Sn<sub>3</sub>Sr<sub>2</sub>BaO<sub>9</sub> (P4/mmm) (+3% biaxial strain in the (001) plane, other dimensions held) was studied in HSE06@PBE, where its calculated minimum direct band gap equals 2.825 eV. Within r2SCAN+D3(BJ), SbSI (Pnma) (started as Pnma) is found to have a calculated minimum direct band gap of 1.941 eV. Measurements on it find a smallest direct gap of 1.88 eV (paraelectric, along c, 298 K, E parallel to c, absorption edge). Within PBE, arsenopyrite FeAsS (+2.25% shear strain between [100] and [010]) is found to have a calculated minimum direct band gap of 0.949 eV. In the lab, unstrained FeAsS (P21/c) shows a band gap of 0.78 eV. Within HSE06@PBE, NbTaO<sub>5</sub> (C2/m) (-1.2% uniaxial strain along [010]) is found to have a calculated minimum direct band gap of 4.138 eV. Mn<sub>2</sub>PCl (R-3m) (at 3 GPa) was studied in PBE+U, where its calculated minimum direct band gap equals 2.355 eV. Within HSE06@PBE, an isolated sheet of PbO (+1% biaxial strain in its plane) is found to have a calculated minimum direct band gap of 3.939 eV. Within r2SCAN, Cu3PS2Se2 (C2) (+6.75% shear strain between [100] and [010]) is found to have a calculated minimum direct band gap of 0.768 eV. Cd3STe2 (Cm) (+1.2% biaxial strain in the (001) plane) was studied in HSE06@PBE, where its calculated minimum direct band gap equals 0.899 eV. TlSe-type InKS<sub>2</sub> (on the lattice of TlInS2) was studied in LDA (VWN), where its calculated minimum direct band gap equals 2.037 eV. Within PBE, Cs3ZnCl5 (I4/mcm) (+1% uniaxial strain along [100]) is found to have a calculated minimum direct band gap of 4.647 eV. WSeTe (P-6m2) (+2% biaxial strain in the (0001) plane) was studied in LDA (remark: doubtful: the gap is so narrow that the bands may be crossed or inverted), where its calculated minimum direct band gap equals 0.058 eV. Within PBEsol, Zr<sub>2</sub>GeSiO<sub>8</sub> (Pmmm) is found to have a calculated minimum direct band gap of 1.373 eV. CdMg<sub>4</sub>S<sub>5</sub> (R3m) (on the lattice of Mg4CdSe5) was studied in PBE+D3(BJ), where its calculated minimum direct band gap equals 1.968 eV. Within r2SCAN+D3(BJ), MnC₂O₆ (No. 14) (magnetic moments reversed on every other (001) plane) is found to have a calculated minimum direct band gap of 2.571 eV. Within HSE06@PBE, NbTaK<sub>2</sub>O<sub>6</sub> (P4mm) (+2% biaxial strain in the (001) plane, other dimensions held) is found to have a calculated minimum direct band gap of 4.113 eV. Na<sub>4</sub>H<sub>3</sub>F (Pm-3m) (+1% uniaxial strain along [110], other dimensions held) was studied in HSE06@PBE, where its calculated minimum direct band gap equals 5.859 eV. Ga<sub>2</sub>InYO<sub>6</sub> (P-3m1) was studied in HSEsol, where its calculated minimum direct band gap equals 3.785 eV. wurtzite MgTe (at 1 GPa) was studied in HSE06@PBE, where its calculated minimum direct band gap equals 3.421 eV. As measured, MgTe (β, wurtzite, P63mc) at ambient pressure has a band gap of 3.49 eV (direct). Within PBEsol, Al<sub>4</sub>GaBN<sub>6</sub> (P3m1) is found to have a calculated minimum direct band gap of 3.486 eV. An isolated sheet of Zn<sub>2</sub>PBr (-1.5% uniaxial strain along a shortest lattice vector) was studied in HSE06@PBE, where its calculated minimum direct band gap equals 1.147 eV. Within HSE06@PBE, PbBaCs<sub>2</sub>Cl<sub>6</sub> (P4/mmm) is found to have a calculated minimum direct band gap of 3.577 eV. Zn<sub>2</sub>SrP<sub>2</sub> (P-3m1) was studied in r2SCAN, where its calculated minimum direct band gap equals 1.274 eV. When it is measured, the smallest direct gap is 1.89 eV (powder, diffuse reflectance). Within PBE0@PBE, Ga2AlSb3 (Imm2) is found to have a calculated minimum direct band gap of 1.397 eV. Al<sub>3</sub>PAs<sub>2</sub> (P3m1) (on the lattice of Ga3PAs2) was studied in PBE+D3, where its calculated minimum direct band gap equals 2.132 eV.